- WRu3 [P63/mmc]: r2SCAN meta-GGA bulk resistivity at room temperature 29 uOhm cm
- Ge3 Mo1 Si1 W1 [#38]: r2SCAN meta-GGA bulk resistivity at room temperature 21 uOhm cm
- Al1 Zr1 [#123]: r2SCAN meta-GGA bulk resistivity at room temperature 19 uOhm cm [experiment: Al1 Zr1 (Cmcm): resistivity 105 μΩ cm (293 K)]
- Ni3 Ti2 [#12]: DFT (PBEsol) bulk resistivity at room temperature 71 uOhm cm
- Al1 Hf1 Ni1 Zn1 [#186]: r2SCAN meta-GGA bulk resistivity at room temperature 57 uOhm cm
- Ga1 Pd1 Pt2 [#69]: r2SCAN meta-GGA bulk resistivity at room temperature 22 uOhm cm
- Al4 Ga3 Si1 Sr2 [#115]: r2SCAN meta-GGA bulk resistivity at room temperature 25 uOhm cm
- fluorite-type NiSi<sub>2</sub>, +2.4% isotropic strain within the (111) plane: DFT (PBEsol) bulk resistivity at room temperature 12 uOhm cm [experiment: unstrained NiSi2 (Fm-3m): resistivity 50 μΩ cm (approximate value, silicide formed at 750 C)]
- Sn1 Ti3 [#59]: r2SCAN meta-GGA (remark: doubtful) bulk resistivity at room temperature 121 uOhm cm
- cubic ZrN: DFT (PBEsol) bulk resistivity at room temperature 11 uOhm cm [experiment: resistivity 21 μΩ cm (fcc)]
- cubic ReO<sub>3</sub>, +1.5% [111] uniaxial strain, lateral dimensions fixed: r2SCAN meta-GGA bulk resistivity at room temperature 7 uOhm cm [experiment: unstrained ReO3 (Pm-3m): resistivity 10 μΩ cm (300 K)]
- Al3 Ni1 Ta2 [#194]: r2SCAN meta-GGA bulk resistivity at room temperature 18 uOhm cm
- Ta3Ru [P4/mmm]: DFT (PBEsol) bulk resistivity at room temperature 8 uOhm cm
- B2 V2 Zr1 [#139]: DFT (PBEsol) bulk resistivity at room temperature 13 uOhm cm
- Sc3S4 [I4/mmm]: DFT (PBEsol) bulk resistivity at room temperature 23 uOhm cm
- TiAl [Pmma]: DFT (PBEsol) bulk resistivity at room temperature 31 uOhm cm [experiment: TiAl (P4/mmm): resistivity 31 μΩ cm (295 K)]
- Ag1 Pt1 Y2 [#38]: r2SCAN meta-GGA bulk resistivity at room temperature 20 uOhm cm
- face-centered cubic Al, ε_[111] = -1.2%, uniaxial: DFT (PBEsol) bulk resistivity at room temperature 2 uOhm cm [experiment: unstrained Al (fcc, Fm-3m): resistivity 2.7 μΩ cm (bulk)]
- B2 Co1 Ni1 Sc1 [#119]: DFT (PBEsol) bulk resistivity at room temperature 9 uOhm cm
- Ga1 In1 Zr6 [#200]: DFT (PBEsol) bulk resistivity at room temperature 53 uOhm cm
- LaMg2Ag4 [I4/mmm], on the lattice of SrMg2Ag4: r2SCAN meta-GGA bulk resistivity at room temperature 21 uOhm cm
- P1 Pt1 Sr2 [#38]: DFT (PBEsol) bulk resistivity at room temperature 70 uOhm cm
- Ni2 Sc1 Si1 [#194]: r2SCAN meta-GGA bulk resistivity at room temperature 14 uOhm cm
- Sc2InN [R-3m]: DFT (PBEsol) bulk resistivity at room temperature 18 uOhm cm